Calculated properties

In the lab, RuO2 (P42/mnm) shows a volume of 10.46 Å³/atom (diffraction). With r²SCAN+SOC, we obtain for rutile ruthenium dioxide a V/N of 10.4 Å3/atom.

With r2SCAN meta-GGA, we obtain for CuAuLa2 in P4/mmm, no. 123 a V/N of 25.6 Å3/atom.

With r2SCAN meta-GGA, we obtain for PtAg5 in Pmmm, no. 47 a V/N of 16.8 Å3/atom.

With EAM (force field), we obtain for Ni4AgW in F-43m, no. 216 a V/N of 12.9 Å3/atom.

With SevenNet-0 (machine-learned potential), we obtain for Ba6S5Te in C2/m, no. 12 a V/N of 35.5 Å3/atom.

With GGA-PBEsol, we obtain for GdOs2Si2 in I4/mmm a V/N of 16.5 Å3/atom.

With vdW-DF, we obtain for Sc2CS in R3m, no. 160 (ε_biax = +1% in the (0001) plane) a V/N of 16.3 Å3/atom.

Calculations on ZnCu2Br4 in P-42m, no. 111 with HSE06 hybrid DFT yield a V/N of 26.4 Å3/atom.

Calculations on BiNiIn in F-43m, no. 216 with SOGGA yield a V/N of 21.0 Å3/atom.

Calculations on Ca3GeO5 in P-43m, no. 215 with TM yield a V/N of 14.5 Å3/atom.

Calculations on Hf2N2Se in P63/mmc with DFT-LDA yield a V/N of 14.3 Å3/atom.

When In3Ni2 (P-3m1) is measured, the volume is 17.65 Å³/atom (diffraction). Calculations on In3Ni2 in P-3m1, no. 164 with r²SCAN+rVV10 yield a V/N of 17.4 Å3/atom.

With HSE06 hybrid DFT, we obtain for NaPSSe2 in Immm a V/N of 29.0 Å3/atom.

Calculations on CaTi2Ir2 in I4/mmm with GGA-PBEsol yield a V/N of 19.0 Å3/atom.

Calculations on Al3NiPtCuZr3 in P-6, no. 174 with GGA-PBEsol yield a V/N of 16.4 Å3/atom.

Calculations on Al6CuAg in Cmmm, no. 65 with r2SCAN meta-GGA yield a V/N of 15.4 Å3/atom.